Benchmark for LaNi2Si2 (I4/mmm)

Lattice constant c. Calculations give 9.572 Å with PBEsol, 9.677 Å with r²SCAN and 9.661 Å with PBE. Experiment gives 9.69 Å (BaAl4 type) and 9.712 Å (polycrystal, Guinier powder X-ray diffraction).

Lattice constant a. Calculations give 4.075 Å with PBEsol, 4.121 Å with PBE and 4.095 Å with r²SCAN. In the lab it is 4.112 Å (polycrystal, Guinier powder X-ray diffraction).